{"formula": "LaYNb2O8", "sg": "I-4", "xc": "DFT-r2SCAN", "remark": "doubtful", "hole effective mass m_h* harmonically averaged over directions [m_0]": 1.957}
{"formula": "SrHOI", "sg": "P63mc", "case": "P = 1.5 GPa", "xc": "HSE06+BSE", "refractive index n at 589 nm with electron-hole interaction": 2.024}
{"formula": "KLa2NbO6", "sg": "C2/m", "case": "ε_biax = -1% in the (001) plane", "xc": "DFT-r2SCAN", "mean atomic volume [Å^3/atom]": 15.6}
{"formula": "TaCu3", "sg": "I4/mmm", "case": "lattice fixed to that of TaNi3", "xc": "DFT-r2SCAN", "electronic density of states near the Fermi level (within about 0.2 eV) [states/eV per atom]": 0.591, "average Fermi velocity [10⁵ m/s]": 3.808}
{"formula": "CaPtAs", "sg": "P-6m2", "case": "lattice fixed to that of LaPtAs", "xc": "rSCAN", "electronic density of states near the Fermi level (within about 0.2 eV) [states/eV per atom]": 0.452, "average Fermi velocity [10⁵ m/s]": 6.267}
{"formula": "TiCu2Zn", "sg": "F-43m", "xc": "LAK", "theoretical E_g [eV]": 0.00}
{"formula": "ZrRuAl2", "sg": "Cmcm", "xc": "PET-OMat-S (machine-learned potential)", "remark": "doubtful: the cell is unstable against strain in DFT", "shear modulus (VRH average) [GPa]": 28.07, "VRH Young's modulus [GPa]": 78.56, "VRH Poisson's ratio": 0.400, "polycrystalline P-wave velocity [km s⁻¹]": 5.302, "shear sound speed (polycrystalline) [km s⁻¹]": 2.169, "Θ_D (elastic) [K]": 283.5}
{"formula": "luzonite-type In0.25Ga0.75N", "case": "+2% strain along [110], no Poisson relaxation", "xc": "DFT-PBEsol", "strain energy [meV atom⁻¹]": 4.150, "σ_uniaxial (tensile > 0) [GPa]": 6.016}
{"formula": "ordered Mg0.75Cd0.25Ge2", "sg": "R-3m", "xc": "DFT-r2SCAN", "remark": "without LO-TO splitting", "maximum zone-center phonon frequency (no LO-TO splitting) [cm-1]": 270}
{"formula": "V2FePd5", "sg": "I4/mmm", "xc": "DFT-PBEsol", "bulk modulus [GPa]": 206}
{"formula": "SbSe2S3F", "sg": "P1", "xc": "PET-MAD-S 1.6+D3(BJ) (machine-learned potential)", "lowest optical phonon frequency at Γ (imaginary shown as negative) [cm-1]": 32.84}
{"formula": "LaCuSb", "sg": "I41md", "case": "lattice fixed to that of LaPtSb", "xc": "DFT-r2SCAN", "ρλ product along [001] [10⁻¹⁶ Ω m²]": 45.32}
{"formula": "MoN2", "sg": "P63/mmc", "case": "+2.4% [11-20] uniaxial strain", "xc": "PET-OMAD-S (machine-learned potential)", "mean atomic volume [Å^3/atom]": 9.4}
{"formula": "β-BeO", "case": "ε_biax = +2% in the (110) plane", "lab value": "unstrained BeO (P42/mnm): volume 6.97 Å³/atom (diffraction)", "xc": "PET-OMat-S (machine-learned potential)", "mean atomic volume [Å^3/atom]": 7.5}
{"formula": "Ba2H3Br", "sg": "P-3m1", "lab value": "volume 21.56 Å³/atom (diffraction)", "xc": "BLYP", "mean atomic volume [Å^3/atom]": 23.4}
{"formula": "Al5N2PAs2", "sg": "R3m", "xc": "DFT-r2SCAN", "lowest optical phonon frequency at Γ (imaginary shown as negative) [cm-1]": 58.24}